DFT results

Ge₃Si (#156), +5.4% [1-100]/[0001] shear strain
functional: GFN1-xTB (tight binding)
elastic strain energy: 6.037 meV/atom
shear stress σ_s: 1.508 GPa

ZnCdS₂ (#156), -1% (0001) biaxial strain
functional: DFT (PBEsol)
remark: doubtful
mean electronic dielectric constant ε_∞: 6.199
static refractive index n(0) averaged over directions: 2.490

MnFe7B4 (Cmm2)
functional: DFT (PBE)
mean density of states in a window of roughly ±0.4 eV centred on E_F: 0.902 states/eV per atom
spin polarization near the Fermi level: 1.36 %
largest on-site spin moment: 1.772 Bohr magnetons

4H-ZnS, +1.5% (0001) biaxial strain, out-of-plane dimension fixed
functional: DFT-LDA
directionally averaged hole effective mass (harmonic mean): 0.380 mₑ
avg. in-plane stress (+ = tension): 2.889 GPa
experiment: unstrained ZnS (phase not stated): hole mass = 0.59 m_e

MoW (#12), [010] axis strained uniaxially by +1.5%
functional: DFT (PBEsol)
mean atomic volume: 15.6 Å^3/atom

VBiN₂F₂ (#65)
functional: DFT (PBEsol)
net magnetization: 0.18 Bohr magnetons per atom

MoWSe₄ (#51), +3% (100) biaxial strain, out-of-plane dimension fixed
functional: PBE+D3(BJ)
calculated band-gap energy: 0.75 eV
experiment: Mo0.5W0.5Se2 (monolayer, P63/mmc): optical gap = 1.57 eV (monolayer, 300 K, photoluminescence)

MgZnO2 (P4mm)
functional: rigid-ion Morse (force field)
mean atomic volume: 9.3 Å^3/atom

Mo₂Hf (#227)
functional: DFT (PBEsol)
mean atomic volume: 17.5 Å^3/atom
experiment: volume = 17.90 Å³/atom (diffraction)

O3-CrKS₂, -2.4% (0001) biaxial strain
functional: SevenNet-0 (machine-learned potential)
mean atomic volume: 20.0 Å^3/atom
experiment: unstrained CrKS2 (R-3m): volume = 19.99 Å³/atom (diffraction)

Zn₂CdMgO₄ (#6), +0.8% (001) biaxial strain
functional: SevenNet-l3i5 (machine-learned potential)
mean atomic volume: 13.5 Å^3/atom

Sn₂Co₂Cu₃Ag (#160)
functional: DFT (PBEsol)
mean density of states in a window of roughly ±0.2 eV centred on E_F: 0.588 states/eV per atom
spin polarization near the Fermi level: -28.46 %
largest on-site spin moment: 0.802 Bohr magnetons

hcp Cu, uniaxially strained by +3% along [11-20], zero transverse strain
functional: DFT (PBE)
mean density of states in a window of roughly ±0.2 eV centred on E_F: 0.334 states/eV per atom
average Fermi velocity: 9.599 10⁵ m/s
elastic strain energy: 5.755 meV/atom
tension-positive uniaxial stress: 5.367 GPa

Ba2MnFeO6 (P4/mmm), -1.6% uniaxial strain along [100]
functional: DFT (PBEsol)
cell parameter along the c axis: 7.848 angstrom
density: 6.773 g/cm^3
average nearest-neighbor distance: 2.099 angstrom
minimum first-shell distance around O: 1.919 angstrom
d_max from O to its first coordination shell: 1.966 angstrom
average transverse strain: 0.516 %

wurtzite GaAs, [1-100] axis strained uniaxially by -2.4%
functional: GFN1-xTB (tight binding)
elastic strain energy: 3.595 meV/atom
tension-positive uniaxial stress: -2.007 GPa

PbSn₂Si₅ (#35), +2% (001) biaxial strain, out-of-plane dimension fixed
functional: DFT-LDA
mean density of states in a window of roughly ±0.2 eV centred on E_F: 0.055 states/eV per atom

Cu₄LaCe (#216)
functional: PET-OMat-S (machine-learned potential)
formation energy from the elements: -0.06 eV/atom

IrMo₃O₈ (#148), -2.4% (0001) biaxial strain
functional: DFT (PBE)
a-axis lattice constant: 6.886 angstrom
cell parameter along the c axis: 8.786 angstrom
density: 8.397 g/cm^3
average nearest-neighbor distance: 2.007 angstrom
minimum first-shell distance around Mo: 1.992 angstrom
d_max from Mo to its first coordination shell: 2.044 angstrom

GeSn₂ (#164)
functional: DFT (PBEsol)
mean density of states in a window of roughly ±0.2 eV centred on E_F: 0.113 states/eV per atom

alpha-PbO (P4/nmm)
functional: PBE+D3(BJ)
mean atomic volume: 20.3 Å^3/atom
experiment: volume = 19.83 Å³/atom (295 K, diffraction)

fluorite-type CoSi2 (Fm-3m), -0.8% biaxial strain in the (001) plane
functional: MACE-MPA-0 (machine-learned potential)
mean atomic volume: 12.9 Å^3/atom
experiment: unstrained CoSi2 (Fm-3m): volume = 12.87 Å³/atom (diffraction)

K₂SeBr₆ (#225)
functional: GLLB-SC
electron effective mass: 0.37 mₑ

Cd₂Cu₃Co₃N₂ (#115), +2.4% (001) biaxial strain
functional: DFT (PBE)
mean density of states in a window of roughly ±0.2 eV centred on E_F: 0.453 states/eV per atom
spin polarization near the Fermi level: -39.69 %
largest on-site spin moment: 1.037 Bohr magnetons
elastic strain energy: 10.23 meV/atom
avg. in-plane stress (+ = tension): 5.539 GPa

TaSiC₂ (#156), +1% (10-10) biaxial strain, out-of-plane dimension fixed
functional: RPBE
mean density of states in a window of roughly ±0.4 eV centred on E_F: 0.324 states/eV per atom

Ge2HfTiO6 (Pmm2)
functional: HSE06 hybrid DFT
calculated smallest valence-to-conduction band gap at the same k-point: 3.325 eV

La2NiAl8 (P4/mmm)
functional: DFT (PBE)
mean density of states in a window of roughly ±0.4 eV centred on E_F: 0.402 states/eV per atom

cubic Ag2O (Pn-3m)
functional: DFT (PBEsol)
mean atomic volume: 17.3 Å^3/atom
experiment: volume = 17.98 Å³/atom (diffraction)

AlGa₂As₃ (#44), -1% (001) biaxial strain
functional: DFT-LDA
lowest q = 0 optical phonon frequency ν_opt (minus sign if imaginary): 74.82 1/cm

Bi₄O₄TeSe (#65)
functional: MACE-MPA-0 (machine-learned potential)
formation energy from the elements: -1.06 eV/atom

ZnSnCd₂O₄ (#6), +1.2% (001) biaxial strain
functional: MACE-MPA-0+D3(BJ) (machine-learned potential)
elastic strain energy: 1.503 meV/atom
avg. in-plane stress (+ = tension): 1.329 GPa

SnSi11 (P3m1)
functional: rSCAN
mean density of states in a window of roughly ±0.4 eV centred on E_F: 0.057 states/eV per atom

Ni₃B (#167), in the Ni₃C lattice
functional: DFT (PBE)
remark: doubtful
mean density of states in a window of roughly ±0.2 eV centred on E_F: 0.467 states/eV per atom